DFT results

[PBEsol] SnCuCaO4 in I4mm: calculated VBM–CBM gap = 0.00 eV
[SevenNet-0+D3(BJ) (machine-learned potential)] ordered AlAs0.2Sb0.8 in Imm2: Hill-averaged shear modulus GH = 19.43 GPa, E_Hill = 52.42 GPa, polycrystalline Poisson's ratio ν (Hill average) = 0.349, empirically predicted hardness HV = 2.934 GPa, longitudinal sound velocity vl (polycrystalline) = 4.476 km/s, vt (polycrystal) = 2.155 km/s
[PET-OMAD-S (machine-learned potential)] monoclinic HfO2 in P21/c: average volume per atom = 11.3 Å³ per atom [experiment: volume 11.53 Å³/atom (diffraction)]
[GFN1-xTB (tight binding)] W in Pm-3n: E − E_fcc = -22.41 meV atom⁻¹
[PBEsol] Al2YLaO6 in P4/mmm: calculated smallest direct gap = 3.164 eV
[SCAN] CaB2PtO6 in R-3: average volume per atom = 10.6 Å³ per atom
[PBE] ordered Mg0.5Cd0.5Te in P4/mmm, -1.5% uniaxial deformation along [001]: calculated VBM–CBM gap = 0.00 eV
[r2SCAN] BiSbS3, two-dimensional crystal, ΔL/L0 = +1.5% along the in-plane direction orthogonal to a shortest lattice vector, other dimensions clamped (remark: doubtful): CBM depth below vacuum = 5.27 eV
[PBE] BiScSe2Te, two-dimensional crystal (remark: doubtful): valence band maximum below the vacuum level = 6.23 eV
[MACE-MPA-0 (machine-learned potential)] BiTaK2O6 in Fm-3m (remark: without LO-TO splitting): highest-frequency Γ mode without LO–TO splitting = 753 cm⁻¹
[r2SCAN+D3(BJ)] ZrSeTe in P63mc: average volume per atom = 28.5 Å³ per atom
[r2SCAN] ReMoS4, two-dimensional crystal, using the MoReSe4 cell parameters: electron work function = 4.63 eV